Li4MgZn3As4 (space group P-43m) | PBEsol | calculated energy band gap 0.84 eV
PbGe3O8 (space group Immm) | PBEsol | calculated energy band gap 0.41 eV
dolomite CaMgC2O6 (space group R-3), -1% biaxial strain in the (0001) plane | HSE06@PBE | calculated energy band gap 7.26 eV
Cs3KF4 (space group Pm-3m) | PBE | calculated energy band gap 5.11 eV
Sr3Ga3Si2GeH3 (space group R3) | LDA | calculated energy band gap 0.24 eV
Sr2AsBr (space group R-3m) | LDA | calculated energy band gap 1.17 eV
BaAuSb (space group P63/mmc) | LDA (VWN) | calculated energy band gap 0.00 eV
AlGa2 (space group Fm-3m) | WC | calculated energy band gap 0.00 eV
Al4P3As (space group P-4m2) | HSE06@PBE | calculated energy band gap 2.08 eV
In2GaAlSb4 (space group P-42m) | B3LYP | calculated energy band gap 1.16 eV
zinc-blende cadmium(II) telluride (space group F-43m), biaxially strained by +2.25% in the (111) plane | GW (G0W0 from PBE) | calculated energy band gap 1.24 eV [observed: unstrained CdTe (sphalerite, F-43m): band gap = 1.5 eV (at Γ)]
NbIr3 (space group Pm-3m), on the lattice of HfIr3 | LDA | calculated energy band gap 0.00 eV
2H-SiGe, biaxially strained by +3.6% in the (0001) plane | HSE06 | calculated energy band gap 0.45 eV [observed: Si0.5Ge0.5 (alloy, amorphous): optical gap = 1.43 eV (film, hydrogenated a-Si,Ge:H, about 50 at.% Ge, magnetron sputtered, Tauc plot)]
sphalerite (zinc monosulfide) | PBE | calculated energy band gap 2.02 eV [observed: band gap = 3.6 eV (sphalerite, at Γ)]
CaMg2Sb2 (space group P-3m1) | WC | calculated energy band gap 0.71 eV
hcp hafnium metal, biaxially strained by +2% in the (0001) plane | AM05 | calculated energy band gap 0.00 eV [observed: unstrained Hf (P63/mmc): band gap = 0 eV (a metal, no gap)]
rock-salt PbSe (space group Fm-3m) | GW (G0W0 from PBEsol) | calculated energy band gap 0.58 eV [observed: band gap = 0.27 eV (halite)]
tungsten mononitride (space group P63/mmc) | PBEsol | calculated energy band gap 0.00 eV
MgHgSe2 (space group R3m) | LDA | calculated energy band gap 0.33 eV
antifluorite dirubidium selenide (space group Fm-3m), biaxially strained by -1.2% in the (001) plane | HSE06@PBE | calculated energy band gap 2.66 eV
Nowotny–Juza lithium zinc arsenide, at p = 8 GPa | GW (G0W0 from PBE) | calculated energy band gap 1.33 eV [observed: LiZnAs (F-43m) at ambient pressure: band gap = 1.51 eV]
c-boron nitride | HSE06@PBE | calculated energy band gap 5.86 eV [observed: band gap = 6.1 eV (cubic, single crystal, indirect, absorption onset, reflectance and transmittance)]
LiC (space group Immm), biaxially strained by -0.8% in the (001) plane | PBE0 | calculated energy band gap 5.24 eV
matlockite-type PbFBr, lattice parameters set to BaFBr values | PBEsol | calculated energy band gap 2.29 eV
delafossite CuRhO2, biaxially strained by +0.8% in the (0001) plane | HSE06 | calculated energy band gap 2.24 eV [observed: unstrained CuRhO2 (3-layer polytype, R-3m): band gap = 1.9 eV (powder, absorption edge in diffuse reflectance)]
α-nickel sulphide (space group P63/mmc) | HSE06 | calculated energy band gap 0.00 eV [observed: band gap = 0.15 eV (hexagonal NiAs-type, low-temperature phase, single crystal, optical reflectivity)]
ScAlN2 (space group P3m1) | HSE06 | calculated energy band gap 4.53 eV
vanadium(III) nitride (space group P-62m) | r²SCAN | calculated energy band gap 0.00 eV [observed: VN (NaCl type, Fm-3m): band gap = 0 eV (a metal, no gap)]
3C-carborundum (space group F-43m), +2% axial strain in the [001] direction | HSE06@PBE | calculated energy band gap 2.13 eV [observed: unstrained SiC (β (cubic, diamond-type), F-43m): band gap = 2.2 eV]
ZnTe (space group F-43m), +1% biaxial strain in the (001) plane, other dimensions held | LDA | calculated energy band gap 1.16 eV [observed: unstrained ZnTe (cubic, F-43m): band gap = 2.26 eV (300 K)]
zinc-blende MgSe (space group F-43m) | GW (G0W0 from PBE) | calculated energy band gap 4.14 eV [observed: band gap = 4.0 eV (zincblende)]
Ni2Si (space group I4/mmm) | revPBE | calculated energy band gap 0.00 eV [observed: Ni2Si (Pnma): band gap = 0 eV (metallic, no gap)]